r²SCAN+rVV10 on rescaled PBEsol geometries gives the (210) surface of cubic copper (space group #225) (unreconstructed, vicinal to (110)) (remark: not checked against measurements) an electron work function of 4.4 eV. In the lab, the (210) surface of Cu (Fm-3m) shows a work function of 4.37 eV ((210) face). RPBE//rev-vdW-DF2 predicts that the (111) surface of orthorhombic Rh2Si (space group #62) (outer planes as cut: Rh/Rh/Rh/Rh at depths of 0.0/0.1/0.3/0.5 Å, axes: 5.5 × 3.9 × 7.4 Å) (remark: not checked against measurements) has an electron work function of 4.1 eV.